DFT results

With r2SCAN meta-GGA, we obtain for Sn2V2Zn (#64) a theoretical band gap of 0.00 eV.
With HSE06 hybrid DFT, we obtain for Re2OsC (P63mc) a theoretical band gap of 0.00 eV.
With r2SCAN meta-GGA, we obtain for Au2HfO5 (#43) a theoretical band gap of 1.40 eV.
Calculations on Cu15Zr8 (#4) (treated as non-magnetic) with r2SCAN meta-GGA yield a theoretical band gap of 0.00 eV.
With r2SCAN meta-GGA, we obtain for Ag5Au3Si2 (#63) a theoretical band gap of 0.00 eV.
Calculations on Fe3Ga5O12 (#187) with HSE06 hybrid DFT yield a theoretical band gap of 3.13 eV.
With r2SCAN+rVV10, we obtain for Bi3Pd3Y (#129) a theoretical band gap of 0.00 eV.
Calculations on NaMgAlIrO6 (R3) with HSE06 hybrid DFT yield a theoretical band gap of 1.27 eV.
With HSE06 hybrid DFT, we obtain for CuIn2LiTe4 (#7) a theoretical band gap of 1.59 eV.
With r2SCAN meta-GGA, we obtain for Ag3NaO5Ru (#12) a theoretical band gap of 0.40 eV.
With HSE06 hybrid DFT, we obtain for H2Si2CO3 (#160) a theoretical band gap of 7.02 eV.
With HSE06 hybrid DFT, we obtain for BiS2Sc (#15) a theoretical band gap of 0.00 eV.
Calculations on Sb3Sr3V (#64) with r2SCAN meta-GGA yield a theoretical band gap of 0.08 eV.
With HSE06 hybrid DFT, we obtain for manganese trifluoride (#15) a theoretical band gap of 2.35 eV.
With r2SCAN meta-GGA, we obtain for Sc2ZrTaN5 (P-1) a theoretical band gap of 0.31 eV.
With HSE06 hybrid DFT, we obtain for CuKS (#63) a theoretical band gap of 2.61 eV.
Calculations on In2O4Zn3 (#164) with r2SCAN meta-GGA yield a theoretical band gap of 0.00 eV.
Calculations on F6SbSc (#40) with r2SCAN+rVV10 yield a theoretical band gap of 5.40 eV.
With HSE06 hybrid DFT, we obtain for K3Mn4O17Ta3 (#156) a theoretical band gap of 2.87 eV.
Calculations on PdSb3V3 (#5) with r2SCAN+rVV10 yield a theoretical band gap of 0.00 eV.
With r2SCAN meta-GGA, we obtain for AlCr2Ti (#225) a theoretical band gap of 0.00 eV.
Calculations on NbSi2N4 (P63/mmc) with r2SCAN meta-GGA yield a theoretical band gap of 0.43 eV.
With r2SCANh, we obtain for diindium triselenide (#160) a theoretical band gap of 1.49 eV. Experimentally, In2Se3 (R3m) has a band gap of 1.25 eV (alpha (3R), rhombohedral layered, 300 K, scanning tunnelling spectroscopy).
With HSE06 hybrid DFT, we obtain for Co6Cu2Sb8Ti7 (#44) a theoretical band gap of 1.04 eV.
Calculations on CrSb2O4 (P42/mbc) with HSE06 hybrid DFT yield a theoretical band gap of 0.00 eV.
With r2SCANh, we obtain for Cu2O2Sr (#141) a theoretical band gap of 2.91 eV. As measured, it has a band gap of 3.2 eV (p-type).
Calculations on tetrafluorosilane (#60) with HSE06 hybrid DFT yield a theoretical band gap of 10.31 eV.
With r2SCAN meta-GGA, we obtain for Hf2PdTi2 (#139) a theoretical band gap of 0.00 eV.
Calculations on IrO12W3Y (#148) with HSE06 hybrid DFT yield a theoretical band gap of 3.75 eV.
Calculations on Mg3InN3 (P2/m) with HSE06 hybrid DFT yield a theoretical band gap of 2.07 eV.
Calculations on GeO6W2 (#11) with r2SCAN meta-GGA yield a theoretical band gap of 0.00 eV.
Calculations on InPTeZn (#31) with HSE06 hybrid DFT yield a theoretical band gap of 1.67 eV.